monoclinic Al1 Ga1 La4 Ru4 in C2, no. 5 was studied in PET-OMat-S (machine-learned potential), where its volume per atom equals 22 Å^3/atom.

Within DFT-r2SCAN, Fe5NiPt6 in Immm (remark: not the ground state) is found to have a volume per atom of 14 Å^3/atom.

Within DFT-HSE06, hexagonal Al6 Ba5 in P-6m2, no. 187 is found to have a volume per atom of 33 Å^3/atom.

delafossite AgGaO2 in R-3m, no. 166 (biaxial ε∥ = +1.5%, (0001) plane) was studied in TPSSh, where its volume per atom equals 12 Å^3/atom. Experimentally, unstrained AgGaO2 (Pna21) has a volume of 13.59 Å³/atom (293 K, diffraction).

Mn2Fe3Al4 in P-3m1 was studied in DFT (LDA), where its volume per atom equals 11 Å^3/atom.

Within PET-OMAD-S (machine-learned potential), trigonal Cu2 La1 Na1 P2 in P-3m1, no. 164 is found to have a volume per atom of 19 Å^3/atom.

Within SG4, V3Ni in Pm-3n (-2% uniaxial strain along [111]) is found to have a volume per atom of 12 Å^3/atom.

orthorhombic B1 Pd2 in Pnnm, no. 58 was studied in DFT-r2SCAN, where its volume per atom equals 13 Å^3/atom. As measured, it has a volume of 12.47 Å³/atom (diffraction).

Within DFT-r2SCAN, tetragonal O1 Sc2 in I41/amd, no. 141 is found to have a volume per atom of 16 Å^3/atom.

Within DFT-PBEsol, L12 Pt3Al (biaxial ε∥ = -1.6%, (110) plane) is found to have a volume per atom of 14 Å^3/atom.

RhNiZnGa in F-43m (+3.6% biaxial strain in the (110) plane) was studied in DFT-r2SCAN, where its volume per atom equals 13 Å^3/atom.

cubic Mg3 P4 Zn3 in P-43m, no. 215 was studied in DFT-PBEsol, where its volume per atom equals 19 Å^3/atom.

Within EAM (force field), cubic Cu3 W1 in Fm-3m, no. 225 is found to have a volume per atom of 13 Å^3/atom.

rock-salt NpSb was studied in DFT-PBEsol, where its volume per atom equals 29 Å^3/atom. Experiment gives it a volume of 30.58 Å³/atom (diffraction).

rhombohedral Co2 Ni2 Pd1 Si10 in R3m, no. 160 (at a pressure of 3 GPa) was studied in PET-MAD-S 1.6 (machine-learned potential), where its volume per atom equals 13 Å^3/atom.

Within DFT-HSE06, tetragonal Ag1 Br5 Cl1 Cs2 Ge1 in I4mm, no. 107 is found to have a volume per atom of 32 Å^3/atom.

Within DFT-r2SCAN, orthorhombic Ge1 Nb4 Si3 W2 in Imma, no. 74 is found to have a volume per atom of 15 Å^3/atom.

tetragonal Br1 Cu1 S1 Sr1 in P4/nmm, no. 129 was studied in DFT-PBEsol, where its volume per atom equals 22 Å^3/atom.

Within r2SCAN+rVV10, monoclinic Al3 P1 S2 Se1 in Cm, no. 8 is found to have a volume per atom of 23 Å^3/atom.

Within DFT-PBEsol, GaSe in I4/mmm is found to have a volume per atom of 20 Å^3/atom. Measurements on GaSe (P63/mmc) find a volume of 24.24 Å³/atom (diffraction).

Within DFT-PBEsol, Nb3CAs in Cmcm is found to have a volume per atom of 15 Å^3/atom.

Within DFT-PBEsol, rhombohedral Ba1 F6 Ir1 in R-3m, no. 166 (+3% strain applied along the [11-20] axis) is found to have a volume per atom of 15 Å^3/atom. Experiment gives unstrained Ba1 F6 Ir1 (R-3) a volume of 14.38 Å³/atom (293 K, diffraction).

PtV2Se6 in C2/m (spins ferromagnetic) was studied in r2SCAN+D3(BJ), where its volume per atom equals 21 Å^3/atom.

LiNCO in Cmcm was studied in r2SCAN+D3(BJ), where its volume per atom equals 10 Å^3/atom.

Within rigid-ion Morse (force field), tetragonal perovskite BaTiO3 (+1.2% strain applied along the [110] axis) is found to have a volume per atom of 13 Å^3/atom. As measured, unstrained BaTiO3 (P4mm) has a volume of 12.86 Å³/atom (diffraction).

Within SevenNet-0 (machine-learned potential), rhombohedral C1 Sb1 Zr6 in R-3, no. 148 is found to have a volume per atom of 21 Å^3/atom.

Within DFT-r2SCAN, monoclinic S1 Sn7 Te6 in C2/m, no. 12 is found to have a volume per atom of 31 Å^3/atom.

tetragonal Hg1 Pb1 Te2 in P-4m2, no. 115 was studied in DFT-HSE06, where its volume per atom equals 42 Å^3/atom.

tetragonal Mg1 Na2 S4 Sn1 in I-4, no. 82 was studied in PET-OMat-S (machine-learned potential) (remark: doubtful: it relaxed to a cell whose proportions differ from the given one's by over 8%), where its volume per atom equals 27 Å^3/atom.

rhombohedral F12 Mn1 Sn1 Tl4 in R-3m, no. 166 (at a pressure of 6 GPa) was studied in DFT-PBEsol, where its volume per atom equals 15 Å^3/atom.

AlAsSiS in P3m1 (-0.5% biaxial strain in the (0001) plane) was studied in r2SCAN+D3(BJ), where its volume per atom equals 22 Å^3/atom.

Within r2SCAN-L, orthorhombic N1 O1 P1 in I212121, no. 24 is found to have a volume per atom of 12 Å^3/atom.